{"compound": "Li3Ag3Sn2 intermetallic", "space_group": "Pmm2", "system": "(001) plane strained biaxially by +1%", "method": "PBEsol", "cell length a [Å]": 4.743, "b [Å]": 6.027, "c-axis lattice parameter [Å]": 4.912, "mass per unit volume [g/cc]": 6.882, "average nearest-neighbour interatomic distance [Å]": 2.830, "shortest Li–X distance (X in the first shell) [Å]": 2.803}
{"compound": "Ge3Hf3N8", "space_group": "Pm", "method": "PET-MAD-S 1.6 (machine-learned potential)", "frequency of the lowest Γ-point optical mode (negative values denote imaginary frequencies) [cm⁻¹]": 48.80}
{"compound": "GeSiO4", "space_group": "Cmmm", "system": "uniaxially strained by +2% along [100]", "method": "r2SCAN", "me* [m₀]": 0.36}
{"compound": "Pb5SSe4", "space_group": "R-3m", "method": "PBEsol", "average volume per atom [Å³ per atom]": 27.8}
{"compound": "GeO2", "space_group": "C2/c", "method": "optB88-vdW", "calculated minimum direct energy gap [eV]": 3.442, "lab value": "GeO2 (rutile, P42/mnm): band gap 4.68 eV (10 K, optical absorption)"}
{"compound": "HfZrNb2N4", "space_group": "Pmm2", "system": "-2% biaxial strain in the (001) plane", "method": "PBEsol", "mean density of states in a window of roughly ±0.2 eV centred on EF [states/eV per atom]": 0.417, "total energy per atom referenced to zero strain [meV/atom]": 18.05, "average in-plane stress (σxx + σyy)/2 (tensile > 0) [GPa]": -13.45}
{"compound": "1T-PdTe2", "method": "PBEsol", "average volume per atom [Å³ per atom]": 23.9, "lab value": "volume 23.90 Å³/atom (113 K, diffraction)"}
{"compound": "magnesium mercury fluoride MgHgF4", "space_group": "Cmmm", "method": "LDA", "me* [m₀]": 0.47}
{"compound": "GeSSe", "space_group": "P-3m1", "system": "-0.75% biaxial strain in the (0001) plane", "method": "PBE+D3(BJ)", "average volume per atom [Å³ per atom]": 20.5}
{"compound": "TaSnS2Se2", "space_group": "P3m1", "system": "(0001) plane strained biaxially by -2.4%", "method": "r2SCAN", "mean density of states in a window of roughly ±0.2 eV centred on EF [states/eV per atom]": 0.288}
{"compound": "sodium copper fluoride Na2CuF4", "space_group": "P21/c", "method": "r2SCAN+D3(BJ)", "largest atomic spin magnetic moment [μB]": 0.759}
{"compound": "antiperovskite MnFe3N", "method": "PBEsol", "magnetic moment per atom [μB/atom]": 1.91}
{"compound": "Ag3NO4", "space_group": "P-43n", "method": "PBE", "mass per unit volume [g/cc]": 6.418, "average nearest-neighbour interatomic distance [Å]": 1.774, "cell length a [Å]": 5.923, "⟨d⟩ from the N site to its 4 NNs [Å]": 1.402}
{"compound": "Fe7Co4Ni3 intermetallic", "space_group": "P4/mmm", "system": "uniaxially strained by -2.25% along [001]", "method": "PBEsol", "magnetic moment per atom [μB/atom]": 1.97}
{"compound": "Sb2Te3", "system": "atomically thin sheet", "method": "r2SCAN+D4", "electron affinity χ [eV]": 4.18}
{"compound": "Al4SeS3", "space_group": "Pm", "method": "HSE06@PBE", "calculated band-gap energy [eV]": 2.50}
{"compound": "fergusonite LaNbO4", "space_group": "C2/c", "system": "(010) plane strained biaxially by +0.5%", "method": "MACE-MPA-0 (machine-learned potential)", "total energy per atom referenced to zero strain [meV/atom]": 0.492, "average in-plane stress (σxx + σyy)/2 (tensile > 0) [GPa]": 1.072}
{"compound": "zinc tin oxide ZnSnO2", "space_group": "P21/m", "system": "external pressure of 9 GPa", "method": "PBE+D3", "calculated band-gap energy [eV]": 0.32}
{"compound": "Fe5Co4Pd intermetallic", "space_group": "P4/m", "method": "PBEsol", "average volume per atom [Å³ per atom]": 11.4}
{"compound": "Sb8Se3Te", "space_group": "P3m1", "system": "(0001) plane strained biaxially by -2.4%", "method": "PBE", "total energy per atom referenced to zero strain [meV/atom]": 7.236, "average in-plane stress (σxx + σyy)/2 (tensile > 0) [GPa]": -1.682}
{"compound": "InAlO3", "space_group": "R-3c", "method": "PW91", "elastic Debye temperature θD [K]": 600.7}
{"compound": "PbAs2Sb2O9", "space_group": "I4/mmm", "method": "r2SCAN+rVV10", "remark": "doubtful", "mean density of states in a window of roughly ±0.4 eV centred on EF [states/eV per atom]": 0.088}
{"compound": "hafnium nickel silicide HfNiSi", "space_group": "F-43m", "system": "(001) plane strained biaxially by -3%", "method": "PBE", "hole effective mass (harmonic mean over directions) [m₀]": 0.590, "total energy per atom referenced to zero strain [meV/atom]": 29.52, "average in-plane stress (σxx + σyy)/2 (tensile > 0) [GPa]": -9.820}
{"compound": "Zr2AgIn intermetallic", "space_group": "P4mm", "method": "PBE", "mean density of states in a window of roughly ±0.2 eV centred on EF [states/eV per atom]": 0.831, "mean carrier speed at the Fermi energy [10⁵ m/s]": 3.487}
{"compound": "MoSSe", "space_group": "P3m1", "system": "(0001) plane strained biaxially by +3%", "method": "GFN1-xTB (tight binding)", "remark": "doubtful: it relaxed to a cell whose proportions differ from the given one's by over 8%", "calculated band-gap energy [eV]": 0.13, "lab value": "MoSSe (P3m1): band gap 1.96 eV (film, 1 layer, 13 K, scanning tunnelling spectroscopy)"}
{"compound": "copper indium gallium sulfide Cu2InGaS4", "space_group": "I-4", "system": "(001) plane strained biaxially by -0.5%", "method": "PBE", "calculated minimum direct energy gap [eV]": 0.342}
{"compound": "Ta4BC", "space_group": "P4/mcc", "method": "optB88-vdW", "remark": "doubtful: it includes the strain energy of another functional's geometry", "formation energy per atom [eV atom⁻¹]": -0.37}
{"compound": "Zn2SeS", "space_group": "P3m1", "system": "P3m1 order with 12% unlike pairs", "method": "PBEsol", "average volume per atom [Å³ per atom]": 20.8}
{"compound": "zinc-blende GaN", "method": "r2SCAN", "average volume per atom [Å³ per atom]": 11.4, "lab value": "GaN (P63mc): volume 11.52 Å³/atom (diffraction)"}
{"compound": "niobium tin oxide Nb2SnO6", "space_group": "P-3m1", "system": "external pressure of 4 GPa", "method": "r2SCAN", "dilatation ΔV/V [%]": -2.437}
{"compound": "tungsten molybdenum silicide W2MoSi6", "space_group": "C2/m", "system": "(001) plane strained biaxially by -1%", "method": "PBEsol", "remark": "doubtful: the average over energy may be far from the value at the Fermi level itself, and can even change the other way", "mean density of states in a window of roughly ±0.2 eV centred on EF [states/eV per atom]": 0.089}
{"compound": "IrAl", "space_group": "Pm-3m", "system": "on the lattice of NiAl", "method": "PET-OMat-S (machine-learned potential)", "GH [GPa]": 180.5, "VRH-averaged elastic modulus E [GPa]": 472.2, "elastic stiffness coefficient c11 [GPa]": 595.7, "elastic stiffness coefficient c12 [GPa]": 316.7, "elastic stiffness coefficient c44 [GPa]": 214.5}